Pd5SnPb (P4/mmm) (+1% uniaxial strain along [001]) was studied in PBEsol, where its volume per atom equals 18 Å^3/atom.
BaZn$_2$ (Imma) was studied in r2SCAN+SOC, where its volume per atom equals 26 Å^3/atom.
Within r2SCAN, RbY$_2$TlSe$_4$ (P$\bar{6}$m2) (+2% (11$\bar{2}$0) biaxial strain) is found to have a volume per atom of 31 Å^3/atom.
MgMnCl$_4$ (P2/m) was studied in LDA, where its volume per atom equals 21 Å^3/atom.
BaTiAs$_2$O$_8$ (P$\bar{3}$) (+4.5% (0001) biaxial strain) was studied in MACE-MPA-0 (machine-learned potential), where its volume per atom equals 16 Å^3/atom.
Within PET-OMat-S (machine-learned potential), W$_2$In$_2$C (P6$_3$/mmc) is found to have a volume per atom of 17 Å^3/atom.
Within MACE-MPA-0 (machine-learned potential), LaCu2BiO2Se2 (P4mm) is found to have a volume per atom of 18 Å^3/atom.
Within r2SCAN, Cu4Ag3Sn3 (P3m1) (-1.5% biaxial strain in the (0001) plane) is found to have a volume per atom of 18 Å^3/atom.
YPS (Pnma) was studied in PBE0, where its volume per atom equals 19 Å^3/atom.
Li$_3$Au$_8$ (C2/m) was studied in r2SCAN, where its volume per atom equals 16 Å^3/atom.
ordered Sn$_{0.5}$Ge$_{0.125}$Si$_{0.375}$ (P3m1) (pressure: 3 GPa) was studied in GFN1-xTB (tight binding), where its volume per atom equals 26 Å^3/atom.
Within HSE06+D3(BJ), C$_3$H$_9$In (P4$_2$/n) is found to have a volume per atom of 10 Å^3/atom. Experimentally, it has a volume of 10.27 Å³/atom (100 K, diffraction).
ZrVFe$_2$Ir$_2$Ga$_2$ (P$\bar{4}$m2) was studied in MACE-MPA-0 (machine-learned potential), where its volume per atom equals 14 Å^3/atom.
Within PET-MAD-S 1.6 (machine-learned potential), Hf$_2$In$_2$C (R$\bar{3}$m) is found to have a volume per atom of 19 Å^3/atom.
Within r2SCAN, WCu$_8$ (I4/mmm) is found to have a volume per atom of 12 Å^3/atom.
Hf$_3$Pb$_2$ (P4/mbm) was studied in MS-B86bl, where its volume per atom equals 23 Å^3/atom.
Within PBEsol, FeIr$_4$In$_3$ (P4/mmm) (+1.2% (001) biaxial strain) is found to have a volume per atom of 16 Å^3/atom.
SnGe$_4$Si$_7$ (Cm) (-1% (010) biaxial strain) was studied in LDA, where its volume per atom equals 21 Å^3/atom.
Within PBEsol, LiGaGeO$_4$ (I$\bar{4}$) is found to have a volume per atom of 12 Å^3/atom. Experiment gives LiGaGeO4 (R-3) a volume of 12.41 Å³/atom (diffraction).
Al2TiO5 (Pnnm) (+2% biaxial strain in the (010) plane) was studied in HSE06, where its volume per atom equals 12 Å^3/atom.
Within r2SCAN, Sc$_8$TiP$_6$ (R$\bar{3}$) (pressure: 1.5 GPa) is found to have a volume per atom of 20 Å^3/atom.
Within PBEsol, ordered Sn$_{0.125}$Si$_{0.875}$C (R3m) is found to have a volume per atom of 11 Å^3/atom.
Within rVV10, C$_{16}$H$_8$Te$_3$ (P2$_1$2$_1$2$_1$) is found to have a volume per atom of 13 Å^3/atom.
ilmenite-type magnesium titanate ([0001] axis strained uniaxially by -4.5%) was studied in SevenNet-l3i5+D3(BJ) (machine-learned potential), where its volume per atom equals 10 Å^3/atom. As measured, unstrained MgTiO3 (R-3) has a volume of 10.25 Å³/atom (diffraction).
Within r2SCAN, W$_2$Co$_3$Ag$_3$ (Amm2) (pressure: 2.5 GPa) is found to have a volume per atom of 14 Å^3/atom.
In$_4$Hf$_2$PbO$_{12}$ (P1) was studied in PET-MAD-S 1.6 (machine-learned potential), where its volume per atom equals 12 Å^3/atom.
HfZrCo$_2$Pd$_2$Zn$_2$ (P$\bar{4}$m2) was studied in SevenNet-l3i5 (machine-learned potential), where its volume per atom equals 15 Å^3/atom.
FeCo$_4$Pt$_6$Mn (Pmm2) was studied in PBEsol, where its volume per atom equals 13 Å^3/atom.
chalcopyrite copper aluminum disulfide (+0.5% (001) biaxial strain) was studied in PBEsol, where its volume per atom equals 18 Å^3/atom. As measured, unstrained CuAlS2 (I-42d) has a volume of 18.57 Å³/atom (diffraction).
ordered V$_3$W$_{0.5}$Mo$_{0.5}$ (P4/mmm) was studied in r2SCAN, where its volume per atom equals 14 Å^3/atom.
HfSn$_4$Se$_{10}$ (P$\bar{3}$m1) (-1.5% (0001) biaxial strain) was studied in r2SCAN+D3(BJ), where its volume per atom equals 26 Å^3/atom.
Within PET-OMat-S (machine-learned potential), CaPdIn$_4$ (Cmcm) is found to have a volume per atom of 24 Å^3/atom.